Computed values

Compound	Symmetry	Case	Method	Result	experiment
Ca2F5OY	P3m1, #156	-	r2SCAN	dω/dP of the highest-frequency Γ-point mode 4.43 cm⁻¹ per GPa; Grüneisen constant of the highest-wavenumber vibration at the Brillouin zone centre 1.02; pressure derivative of the highest Raman-active phonon frequency 4.43 cm⁻¹ per GPa; lowest Grüneisen coefficient of Brillouin-zone-centre vibrations with frequencies exceeding 50 cm⁻¹ 0.54; hydrostatic bulk modulus 108 GPa; frequency of the highest optical mode at q = 0 neglecting LO–TO splitting 469 cm^-1	-
cesium chromium tribromide (CsCrBr3)	C2/c, #15	element: Cr	PBEsol+U+V (U and V by linear response)	fundamental gap from Hubbard-corrected PBEsol (PBEsol+U+V) 2.58 eV	-
BiInLi	F-43m, #216	-	r2SCAN	magnetic moment 0.00 μ_B/atom	-
MgSO4	Cmcm	-	Boltzmann equation in r²SCAN	Tr(κL)/3 at 300 K from DFT (r2SCAN) and the Boltzmann transport equation 9.22 W m⁻¹ K⁻¹	-
CaO4Zn3	I-42m, #121	-	HSE06	V/N 13.1 Å3/atom	-
Sn2(BF4)F3	C2/c	-	r2SCAN	calculated bandgap 4.54 eV	-
strontium trisulfide (SrS3)	P-421m, #113	-	PBEsol, harmonic	lowest zone-centre optic phonon wavenumber calculated with PBEsol (negative when imaginary) 92 cm^-1; highest Γ-point phonon frequency without LO-TO splitting (PBEsol) 451 cm^-1; min ωph(q) over cell-doubling q (PBEsol, < 0 if imaginary) 46 cm^-1; largest imaginary phonon frequency from PBEsol (shown as negative, 0 if none) 0 cm^-1; upper edge of the PBEsol phonon spectrum 455 cm^-1; average phonon wavenumber in GGA-PBEsol 196 cm^-1	-
CuNiSn2	P63/mmc, #194	-	phonons alone in PBEsol, at 300 K	electron mean free path at 300 K 16.6 nm	-
Ge5MoRu2	C2, #5	-	the learned potential PET-MAD, at its own relaxed structure and not DFT's	V0 (MLIP-relaxed structure) 15.56 Å3/atom; MLIP formation energy (MLIP-relaxed structures) -0.164 eV per atom; MLIP energy above competing phases (MLIP-relaxed structures) 92 meV/atom	-
BaCuP2Zn	I-4m2, #119	-	PBEsol	V/N 19.2 Å3/atom	-
CdAsP	I212121	-	r²SCAN, on the structure from r²SCAN+rVV10, of the electrons alone, at long wavelengths	refractive index n (r2SCAN) 3.333; r2SCAN birefringence 0.425	-
LiN3Zr2	C2/m, #12	-	PBEsol	magnetic moment 0.00 μ_B/atom	-
calcium hexafluorozirconate (CaZrF6)	P42/m, #84	spin-paired calculation	r2SCAN	mass density 3.99 g/cc; cohesive energy 5.77 eV per atom	-
AsPd5Tl	P4/mmm, #123	-	r²SCAN, from the Fermi surface	average plasma frequency ωp 3.17 eV	-
TlHCO2	C2/c	-	r2SCAN	V/N 17.0 Å3/atom	-
LiSb3O8	P21/c	-	r2SCAN	effective hole mass mh* along the direction of largest mass 2.15 m_0; energy separation to the next band at the valence band maximum 0.46 eV; minimum energy separation to the next conduction band for states near the CBM 1.77 eV; minimum VB1–VB2 splitting over states near the VBM 0.18 eV; energy of the lowest opposite-spin conduction state above the conduction band minimum 0.00 eV; splitting between the spin-up and spin-down valence band maxima 0.00 eV	-
ClCsF2Pb	I4mm, #107	-	r²SCAN+rVV10	lowest optical phonon frequency ω_opt(Γ) 48 cm^-1; maximum zone-center phonon frequency with LO-TO splitting 350 cm^-1; average frequency ω_avg of the polar lattice vibrations 76 cm^-1	-
CuGeP2	P-4m2, #115	-	r²SCAN+rVV10	mass density 4.49 g/cc; energy relative to competing phases 41 meV/atom; cohesive energy 3.92 eV per atom; DOS at the Fermi level 0.33 per eV per atom	-
B2BiFO4	P32, #145	-	HSE06	high-frequency dielectric constant ε∞ 3.44; lowest optical phonon frequency ω_opt(Γ) 83 cm^-1; maximum zone-center phonon frequency with LO-TO splitting 1186 cm^-1	-
NiSbSr	P63/mmc, #194	-	r2SCAN	site magnetic moment (max.) 0.23 μ_B; spontaneous magnetization 0.04 T; absolute DOS spin polarization at EF 58 %; energy gain of the FM state over the most stable alternative spin configuration 7.5 meV per magnetic atom	-
thorium dioxide (ThO2)	Pnma, #62	-	DD-r²SCANH with spin-orbit coupling	difference between the lowest direct and fundamental band gaps (E_dir − Eg) in DD-r2SCANH 0.00 eV	-
CaGeMg	Pnma, #62	-	r²SCAN+rVV10	V/N 22.9 Å3/atom	-
H3BO3	P-1	-	r²SCAN+D4	V/N 8.9 Å3/atom	H3BO3 (P32): volume = 9.79 Å³/atom (297 K, diffraction)
Cs3H3S2	C2/m, #12	-	the Bethe-Salpeter equation (on r²SCAN's bands)	Eb^BSE (lowest singlet exciton) 0.899 eV; energy of the first bright exciton relative to the lowest singlet exciton 0.000 meV; energy difference ΔE between the first non-dark singlet state and the lowest singlet state 0.000 meV; total oscillator strength f_tot of the first bright exciton 3.10 per nm³; polarization-maximized oscillator strength of the lowest bright excitonic transition 9.3 per nm³; singlet–triplet energy gap ΔEST 494.4 meV	-